Computed values

## ZrCu2Ni2Ga in Imm2, (001) biaxial strain, ε = +0.5%
r²SCAN results
density of states within about 0.2 eV of the Fermi energy: 0.695 states/eV per atom
total energy per atom referenced to zero strain: 0.382 meV/atom
avg. in-plane stress (+ = tension): 0.955 GPa

## rhombohedral lanthanum orthoferrite, (0001) biaxial strain, ε = -2.4%
r2SCAN+rVV10 results
density of states within about 0.2 eV of the Fermi energy: 0.283 states/eV per atom
DOS spin polarization near EF: -27.60 %
maximum site-projected spin moment: 3.789 μ_B
total energy per atom referenced to zero strain: 11.87 meV/atom
avg. in-plane stress (+ = tension): -7.038 GPa
measured: unstrained LaFeO3 (orthorhombic perovskite, Pnma): ordered moment = 4.6 μB (for Fe)

## In2NAs in P-4m2
r²SCAN results
density of states within about 0.2 eV of the Fermi energy: 0.136 states/eV per atom

## V2Ru3Zn in P4/mmm
GGA-PBEsol results
density of states within about 0.2 eV of the Fermi energy: 0.648 states/eV per atom
arithmetic mean of the Voigt and Reuss shear moduli: 108.4 GPa
E_Hill: 283.4 GPa
elastic constant C11: 383.4 GPa
elastic constant C12: 200.1 GPa
elastic constant C13: 172.8 GPa

## Zr2PdCu3Al2 in P3m1
HSE results
density of states within about 0.2 eV of the Fermi energy: 0.269 states/eV per atom

## HfVSe2Te2 in P-3m1
r2SCAN+rVV10 results
density of states within about 0.2 eV of the Fermi energy: 0.565 states/eV per atom
DOS spin polarization near EF: 70.32 %
maximum site-projected spin moment: 1.656 μ_B

## PbGe2Si7 in R3m
GFN1-xTB (tight binding) results
density of states within about 0.2 eV of the Fermi energy: 0.204 states/eV per atom

## Pd4Au3Al in I4/mmm, at the lattice parameters of Pd4Zn3Al
HSE results
density of states within about 0.2 eV of the Fermi energy: 0.180 states/eV per atom

## Ag8Al in I4/mmm
HSE results
density of states within about 0.2 eV of the Fermi energy: 0.236 states/eV per atom

## Mg3ZrAg4 in P4/mmm
r²SCAN results
density of states within about 0.2 eV of the Fermi energy: 0.494 states/eV per atom

## YZrZn2 in Amm2
r²SCAN results
density of states within about 0.2 eV of the Fermi energy: 1.114 states/eV per atom
mean carrier speed at the Fermi energy: 2.298 10⁵ m/s
ħω_p (directional average): 3.215 eV
direction-averaged ρλ: 13.71 10⁻¹⁶ Ω m²

## A15 Zr3Sn in Pm-3n
GGA-PBEsol results
density of states within about 0.2 eV of the Fermi energy: 1.378 states/eV per atom
arithmetic mean of the Voigt and Reuss shear moduli: 42.89 GPa
E_Hill: 114.1 GPa
elastic constant C11: 201.3 GPa
elastic constant C12: 66.84 GPa
elastic constant C44: 31.49 GPa

## YbNi2Si2 in I4/mmm, -1.5% biaxial strain in the (100) plane
GGA-PBEsol results
density of states within about 0.2 eV of the Fermi energy: 1.379 states/eV per atom
total energy per atom referenced to zero strain: 4.885 meV/atom
avg. in-plane stress (+ = tension): -3.781 GPa

## Mo3TiC2Ge2 in P3m1
HSE03 results
remark: doubtful
density of states within about 0.2 eV of the Fermi energy: 0.372 states/eV per atom

## WAl2 in Cmcm
LAK results
density of states within about 0.2 eV of the Fermi energy: 0.234 states/eV per atom

## Ti4InC2P in P-6m2
BLYP results
density of states within about 0.2 eV of the Fermi energy: 0.549 states/eV per atom

## α-Sn in Fd-3m, at 1 GPa
MS-B86bl results
density of states within about 0.2 eV of the Fermi energy: 0.057 states/eV per atom

## Rh2CuAl3 in Cmmm
r2SCAN+rVV10 results
density of states within about 0.2 eV of the Fermi energy: 0.393 states/eV per atom

## Ag3O in P-31m
r²SCAN results
density of states within about 0.2 eV of the Fermi energy: 0.136 states/eV per atom

## Au3BiSe4 in C2/m
HSE results
density of states within about 0.2 eV of the Fermi energy: 0.109 states/eV per atom

## Sc3Ir2Zn in P4/mmm
LAK results
remark: doubtful
density of states within about 0.2 eV of the Fermi energy: 0.248 states/eV per atom

## YTiIr2Al in I-4m2
r²SCAN results
density of states within about 0.2 eV of the Fermi energy: 0.693 states/eV per atom

## Li2AuSi in F-43m
BEEF-vdW results
density of states within about 0.2 eV of the Fermi energy: 0.263 states/eV per atom
mean carrier speed at the Fermi energy: 9.494 10⁵ m/s
ħω_p (directional average): 6.783 eV
direction-averaged ρλ: 10.63 10⁻¹⁶ Ω m²

## Mg2CdPd3Zn2 in Immm
HSE results
density of states within about 0.2 eV of the Fermi energy: 0.198 states/eV per atom